compound & space group & functional & volume [Å³/atom] & experimental value \\
\hline
monoclinic In$_{3}$AlSb$_{2}$As$_{2}$ & C2 & DFT (PBEsol) & 29.6 & - \\
baddeleyite-type HfO$_{2}$ & - & DFT (PBE) & 11.8 & volume 11.53 Å³/atom (diffraction) \\